First-principles data

Ga2AlB2P5 (space group Cm, #8) by GGA-PBEsol -> average volume per atom 16.4 Å^3/atom
Ir2Te (space group P63/mmc) by MACE-MPA-0 (machine-learned potential) (remark: doubtful: it relaxed to a cell whose proportions differ from the given one's by over 8%) -> average volume per atom 18.8 Å^3/atom
Cr2Mn3Al (space group P4/mmm, #123), +1.5% (001) biaxial strain by HSE -> average volume per atom 11.3 Å^3/atom
α-aluminum arsenate by PET-OMat-S (machine-learned potential) -> average volume per atom 14.6 Å^3/atom [measured: volume = 13.66 Å³/atom (diffraction)]
ScInZr2N4 (space group Cmmm, #65) by HSE -> average volume per atom 11.9 Å^3/atom
Ir4PdAuZn6 (space group I4/mmm) by r²SCAN -> average volume per atom 13.9 Å^3/atom
Li4CuNCl2 (space group Immm, #71) by PET-OMat-S (machine-learned potential) -> average volume per atom 15.9 Å^3/atom
LaAu4Ag2 (space group I4/mmm, #139) by DFT-LDA -> average volume per atom 19.0 Å^3/atom